DFT results

Q: What does M05-2X give for I(Te) (site 2 of 2) in trigonal W2S2SeTe [P3m1, No. 156] (1 in 6)?
A: The largest on-site spin moment is 0.462 μ_B.

Task: estimate the PBEsol result for the (11-20) surface plane of rhombohedral Rb2MnHgCl6 [R-3, No. 148] (10.9 Å film) (remark: not the ground state).
Answer: largest on-site spin moment 4.282 μ_B

Task: estimate the LDA+U result for tetragonal GdZnAsO [P4/nmm, No. 129].
Answer: largest on-site spin moment 6.863 μ_B

Experiment gives NiCr2O4 (Fddd) an ordered moment of 1.83 μB (for Ni, 2 K, neutron powder diffraction).
Q: What does HSE06 give for tetragonal NiCr2O4 [I41/amd, No. 141]?
A: The largest on-site spin moment is 2.891 μ_B.

Q: What does optB88-vdW give for MgFeAlO4 [Imma] (remark: not the ground state)?
A: The largest on-site spin moment is 3.913 μ_B.

Task: estimate the vdW-DF-cx+U result for cubic YMn3Al4O12 [Im-3, No. 204] (remark: not the ground state).
Answer: largest on-site spin moment 3.870 μ_B

Task: estimate the HSE06 result for BaSr2LaRuZnO8 [Amm2].
Answer: largest on-site spin moment 2.103 μ_B

Q: What does optPBE-vdW give for rhombohedral CoMnO3 [R-3, No. 148]?
A: The largest on-site spin moment is 2.543 μ_B.

Q: What does TASK give for rhombohedral ScNi2AsO6 [R3, No. 146]?
A: The largest on-site spin moment is 1.640 μ_B.

Q: What does r2SCAN+D3(BJ) give for an atomically thin sheet of orthorhombic VOCl [Pmmn, No. 59] (2 layers)?
A: The largest on-site spin moment is 1.876 μ_B.

Q: What does r2SCAN+rVV10 give for Cr2Ag2SbS6 [C2/m]?
A: The largest on-site spin moment is 2.752 μ_B.

Task: estimate the r2SCAN result for orthorhombic Al2VO5 [Cmcm, No. 63].
Answer: largest on-site spin moment 0.844 μ_B

Q: What does r2SCAN give for trigonal IrCoPbO6 [P-31m, No. 162]?
A: The largest on-site spin moment is 0.374 μ_B.

Task: estimate the mBEEF result for the (11-20) surface plane of trigonal KCrS2 [P-3m1, No. 164] (7.2 Å film).
Answer: largest on-site spin moment 3.168 μ_B

Task: estimate the HSE06 result for the (100) surface plane of Rh2O3(II)-type Fe2O3 (3.4 Å film).
Answer: largest on-site spin moment 4.028 μ_B

Task: estimate the r2SCAN+rVV10 result for monoclinic BaRuO4F [C2/m, No. 12].
Answer: largest on-site spin moment 0.451 μ_B

Task: estimate the r2SCAN result for thortveitite-type Mn2As2O7 (remark: not the ground state; doubtful: the result may have an error that comes from the set-up or the analysis).
Answer: largest on-site spin moment 4.386 μ_B

Q: What does PBEsol give for In substituting for Ti (site 1 of 2) in La2Ti2SiO9 [C2/m] (1 in 4)?
A: The largest on-site spin moment is 0.104 μ_B.

Task: estimate the HSE06+D3(BJ) result for Hf2Zr2VS10 [P3m1].
Answer: largest on-site spin moment 1.138 μ_B

Q: What does HSE06 give for the (010) surface plane of monoclinic SrVO3 [P21/m, No. 11] (5.9 Å film)?
A: The largest on-site spin moment is 0.802 μ_B.

Task: estimate the r2SCAN result for rhombohedral MgSc2MoO6 [R3, No. 146].
Answer: largest on-site spin moment 1.226 μ_B

Q: What does HSE06 give for a neutral B interstitial in Mn2Rh6B [Fm-3m] (36-atom cell) (remark: doubtful: the result may have an error that comes from the set-up or the analysis)?
A: The largest on-site spin moment is 4.375 μ_B.

Q: What does PBEsol give for the (110) surface plane of cubic RbKMnF6 [F-43m, No. 216] (5.9 Å film)?
A: The largest on-site spin moment is 2.475 μ_B.

Task: estimate the r2SCAN+rVV10 result for Au(Mg) (5-fold site) in tetragonal Mg3BN3 [P4/mmm, No. 123] (1 in 24).
Answer: largest on-site spin moment 0.153 μ_B